First-principles data

Within LDA, zincblende magnesium telluride is found to have a bulk modulus B_0 of 39 GPa.

KBaTiNbO6 in F-43m was studied in MACE-MPA-0 (machine-learned potential), where its formation energy from the elements equals -2.90 eV per atom.

Within PBE, CoNiSi4 in P4/mmm, #123 (-0.75% [001] uniaxial strain) is found to have a calculated band-gap energy of 0.00 eV.

Within HSE06@PBE, Rb3TaO8 in I-42m, #121 is found to have a calculated band-gap energy of 5.58 eV.

Mn2Ir4HgGe in R-3m was studied in LDA, where its magnetic moment per atom equals 1.01 μ_B/atom.

Within r²SCAN, PbMg3S4 in R3m, #160 (remark: doubtful) is found to have a hole effective mass m_h* harmonically averaged over directions of 2.324 m₀.

VW2MoSi8 in P2/m, #10 (-1% (010) biaxial strain) was studied in r²SCAN, where its unit cell dimension a equals 4.460 angstrom, its length of lattice vector b equals 4.522 angstrom, its c-axis lattice parameter equals 7.733 angstrom, its calculated density equals 7.871 g/cm^3, its average nearest-neighbour interatomic distance equals 2.542 angstrom and its shortest V nearest-neighbour distance equals 2.534 angstrom.

Within PBE, K2MnPI in Ima2, #46 (NM calculation) is found to have an energy relative to the FM-initialized state of 1144 meV per Mn atom.

Within PBEsol, NbWC in P3m1, #156 (uniaxially strained by +1% along [11-20], zero transverse strain) is found to have an average nearest-neighbour interatomic distance of 2.132 angstrom, a shortest Nb nearest-neighbour distance of 2.166 angstrom and a distance from niobium to the furthest atom in its first coordination sphere of 2.176 angstrom.

L10 NiFe in P4/mmm (at 6 GPa) was studied in PBEsol, where its ΔV/V equals -2.663 %.

Mg2PI in R3m, #160 was studied in LDA (VWN), where its calculated minimum direct energy gap equals 0.964 eV.

Within PBEsol, FeAs in F-43m is found to have an electronic density of states near the Fermi level (within about 0.2 eV) of 0.840 states/eV per atom, a Fermi-surface average of v_F of 3.423 10⁵ m/s and a total-energy difference E − E_P63/mmc of 532.9 meV atom⁻¹.

Ti2Ni3C4 in P6_3/mmc, #194 was studied in PBE, where its unit cell dimension a equals 3.153 angstrom and its c-axis lattice parameter equals 20.61 angstrom.

ordered ReS1.25Se0.75 in Pm, #6 was studied in PBE+D3(BJ), where its formation energy from the elements equals -0.38 eV per atom.

molybdenum monocarbide in F-43m, #216 was studied in LDA, where its V/N equals 12.4 Å³/atom.

A sheet of arsenic was studied in PBEsol, where its ionization potential equals 5.30 eV.

Within LDA, WSeTe in P3m1, #156 (pressure: 2 GPa) is found to have a calculated band-gap energy of 0.00 eV.

Within PBEsol, ordered ZnS0.5Se0.5 in P3m1, #156 is found to have a hole effective mass m_h* harmonically averaged over directions of 0.337 m₀.

Within PBE+D3(BJ), CrBr2 in C2/m (remark: not the ground state) is found to have a V/N of 26.1 Å³/atom.

Within PBE, ordered Zn0.5Hg0.5La2Se4 in I-4, #82 (-1% (001) biaxial strain) is found to have a V/N of 32.1 Å³/atom.

Within PBEsol, MgZn3O4 in I-42m is found to have a unit cell dimension a of 4.554 angstrom, a c-axis lattice parameter of 9.104 angstrom, a calculated density of 5.004 g/cm^3, an average nearest-neighbour interatomic distance of 1.969 angstrom, a shortest O nearest-neighbour distance of 1.965 angstrom and a distance from oxygen to the furthest atom in its first coordination sphere of 1.974 angstrom.

wurtzite gallium nitride in P6_3mc, #186 (+1% biaxial strain in (0001), no Poisson relaxation) was studied in WC, where its calculated band-gap energy equals 1.76 eV. Measurements on unstrained GaN (2H, P63mc) find a band gap of 3.4 eV.

ordered LiTa0.5Nb0.5O3 in R-3, #148 was studied in PBEsol, where its wavenumber of the lowest-lying optical phonon at the Brillouin zone centre (negative if imaginary) equals -93.20 cm-1, its average high-frequency dielectric constant equals 5.860, its static refractive index n(0) averaged over directions equals 2.421 and its signed birefringence (n_ε − n_ω) equals 0.108.

ordered Si0.5Sn0.5 in P6_3mc, #186 was studied in SevenNet-l3i5 (machine-learned potential), where its V/N equals 28.2 Å³/atom.

Within revPBE+D3(BJ), AgAlSSe in R3m, #160 is found to have a V/N of 22.7 Å³/atom.

rock-salt magnesium oxide (-2.4% [111] uniaxial strain) was studied in GW (G0W0 from PBE), where its calculated band-gap energy equals 7.68 eV. Experimentally, unstrained MgO (Fm-3m) has a band gap of 7.8 eV (direct).

Within PBEsol, PdZn in Pm-3m (on the lattice of AuZn) is found to have an electronic density of states near the Fermi level (within about 0.2 eV) of 0.452 states/eV per atom, a Fermi-surface average of v_F of 6.407 10⁵ m/s, a stiffness matrix element C11 of 85.53 GPa, a stiffness matrix element C12 of 96.34 GPa and a stiffness matrix element C44 of 55.60 GPa.

Within PBE, As4N3F3 in C2/m, #12 is found to have a formation energy from the elements of -0.39 eV per atom.

Within PBEsol, AsMn2SbO6 in R3m (-1.5% biaxial strain in the (0001) plane) is found to have a magnetic moment per atom of 0.80 μ_B/atom.

Within WC, L12 PaIr3 (+2.4% (001) biaxial strain) is found to have an electronic density of states near the Fermi level (within about 0.2 eV) of 0.513 states/eV per atom and a Fermi-surface average of v_F of 5.868 10⁵ m/s.

Within rev-vdW-DF2, ordered W0.5Mo0.5Te2 in P-3m1, #164 is found to have a V/N of 25.4 Å³/atom.

Within GFN1-xTB (tight binding), rock-salt indium nitride in Fm-3m, #225 (+2.4% (001) biaxial strain) (remark: without LO-TO splitting) is found to have a highest Γ-point phonon frequency of 284 cm-1. As measured, InN (F-43m) has a highest zone-centre phonon of 457 cm⁻¹ (film, Raman scattering).